formula, space group, system, functional, remark, result, experiment
Mg3CrO6, R3, in the Mg3MoO6 lattice, DFT-PBEsol, -, Hill-averaged shear modulus G_H 36.15 GPa; VRH-averaged elastic modulus E 92.59 GPa; elastic constant C11 177.1 GPa; elastic constant C12 57.05 GPa; elastic constant C13 10.67 GPa, -
LiTlTiF6, P312, -1.5% biaxial strain in the (0001) plane, DFT-PBEsol, -, E_strain 1.777 meV per atom; mean biaxial stress (tension positive) -0.878 GPa, -
In6GaAlN8, P3m1, -, PET-OMat-S (machine-learned potential), -, elastic constant C44 57.63 GPa; Poisson's ratio from the Hill-averaged bulk and shear moduli 0.292; empirical Vickers hardness estimate 9.629 GPa; polycrystalline P-wave velocity 5.856 km/s; shear sound speed (polycrystalline) 3.173 km/s; Debye temperature (elastic) 430.2 K, -
GaAl7P2As6, Pm, (100) in-plane biaxial strain of +2%, PET-MAD-S 1.6+D3(BJ) (machine-learned potential), -, volume 22.5 Å³/atom, -
KInBr3, R3, -, GW (G₀W₀@r2SCAN), -, calculated min. direct gap 3.834 eV, -
Ni2CuIn2, P-3m1, (0001) in-plane biaxial strain of +3%, DFT (r2SCAN), -, D(E) averaged from about 0.2 eV below to about 0.2 eV above E_F 0.561 states/eV per atom; E_strain 17.45 meV per atom; mean biaxial stress (tension positive) 5.640 GPa, -
YAgSn2S4, P2/m, -, DFT (r2SCAN), -, volume 23.1 Å³/atom, -
In7GaP5As3, P3m1, -, PET-OMat-S+D3(BJ) (machine-learned potential), -, formation energy -0.18 eV/atom, -
Ag2WBr6, R-3, +0.75% biaxial strain in the (0001) plane, r2SCAN+rVV10, -, cell parameter a 6.957 Å; lattice parameter c 17.37 Å; calculated density 6.015 g cm⁻³; mean NN distance 2.578 Å; minimum distance from Br to its nearest neighbors 2.522 Å; maximum distance from Br to its first-shell neighbors 3.005 Å, -
BaMgAg2Al, I-4m2, +1% strain applied along the [110] axis, MN15-L, -, D(E) averaged from about 0.2 eV below to about 0.2 eV above E_F 0.568 states/eV per atom, -
rock-salt zirconium(IV) carbide, -, -, DFT (r2SCAN), -, volume 13.1 Å³/atom, "volume = 12.98 Å³/atom (298 K, diffraction)"
CoCu6Al7, P2/m, -0.75% biaxial strain in the (001) plane, DFT-PBEsol, -, E_strain 0.757 meV per atom; mean biaxial stress (tension positive) -1.445 GPa, -
gadolinium orthovanadate, I41/amd, -, DD-RSH-CAM, -, calculated VBM–CBM gap 5.82 eV, -
Mg3La4Ge, P4/mmm, (110) in-plane biaxial strain of +0.5%, DFT-PBEsol, -, volume 28.9 Å³/atom, -
Au2GaGe2, Cmc21, -, DFT-PBEsol, -, lowest zone-center optical phonon frequency (negative if imaginary) 32.93 cm⁻¹, -
Ba2LaSbO6, P4/mmm, -, DFT (r2SCAN), -, calculated VBM–CBM gap 0.00 eV, -
CsKSe, P4/nmm, -, optB88-vdW, -, average electron effective mass 0.27 m0, -
H-type La2Si2O7, P-1, -1.6% uniaxial strain along [010], DFT (r2SCAN), -, calculated min. direct gap 5.431 eV, -
K5AgO2Se, P4/mmm, in the K5AgO2Po lattice, hybrid DFT (HSE06), -, elastic constant C13 10.99 GPa; elastic constant C33 41.38 GPa; elastic constant C44 8.00 GPa; Poisson's ratio from the Hill-averaged bulk and shear moduli 0.259; polycrystalline P-wave velocity 3.548 km/s; shear sound speed (polycrystalline) 2.023 km/s, -
Cd4Zn4Se7Te, Pmm2, -, mBJ, -, hole effective mass (harmonic mean over directions) 0.427 m0, -
FeCoPdMn, I-4m2, -, RPA@PBEsol, doubtful: it includes the strain energy of another functional's geometry, formation energy -0.03 eV/atom, -
AuCu7, Fm-3m, -, DFT (r2SCAN), -, Poisson's ratio from the Hill-averaged bulk and shear moduli 0.341; polycrystalline P-wave velocity 4.687 km/s; shear sound speed (polycrystalline) 2.300 km/s; Debye temperature (elastic) 332.6 K, -
Cs2CuBrCl6, I4/mmm, +4.5% shear strain between [001] and [100], hybrid DFT (HSE06), -, calculated VBM–CBM gap 1.55 eV, -
W3Mo2, Fmmm, -0.75% uniaxial strain along [001], EAM (force field), -, volume 15.8 Å³/atom, -
Sn4Ge4SeSTe6, P-1, "(001) biaxial strain, ε_∥ = +2.4%, ε_⊥ = 0", hybrid DFT (HSE06), -, calculated min. direct gap 0.490 eV, -
Ag2PbSiO4, I-4, -, DFT (r2SCAN), -, hole effective mass (harmonic mean over directions) 1.463 m0, -
Co10CuPd, Cm, -, EAM (force field), without LO-TO splitting, highest Γ-point phonon frequency 307 cm⁻¹, -
Cs2RbKCd4P4, C2/m, (010) in-plane biaxial strain of -1%, hybrid DFT (HSE06), -, calculated min. direct gap 1.013 eV, -
Ba2LaRuO6, R-3, +3% uniaxial strain along [0001], GW (G₀W₀@r2SCAN), -, calculated VBM–CBM gap 1.87 eV, -
Cd3Y4Fe2, P2/m, NSP calculation, AM05, -, calculated VBM–CBM gap 0.00 eV, -
CuZnP2O7, C2, -, AK13, -, net spin moment 0.09 μ_B/atom, -
YSn2, Cmcm, -, LAK, -, D(E) averaged from about 0.2 eV below to about 0.2 eV above E_F 0.398 states/eV per atom, -